First-principles data

- TlCl in Pm-3m, no. 221: DFT-r2SCAN isotropic Poisson's ratio 0.325, elastic constant C11 47.4 GPa, elastic constant C12 18.7 GPa, elastic constant C13 18.7 GPa, elastic constant C33 47.4 GPa [observed: Poisson's ratio 0.33, C11 40.1 GPa (single crystal), C12 15.3 GPa (single crystal)]
- B2 LaAg: DFT-r2SCAN isotropic Poisson's ratio 0.353, elastic constant C11 72.9 GPa, elastic constant C12 46.4 GPa, elastic constant C13 46.4 GPa, elastic constant C33 72.9 GPa, elastic constant C44 22.0 GPa [observed: C11 60.3 GPa (270 K, elastic constant measurement), C12 43.2 GPa (270 K, elastic constant measurement), C44 20.9 GPa (270 K, elastic constant measurement)]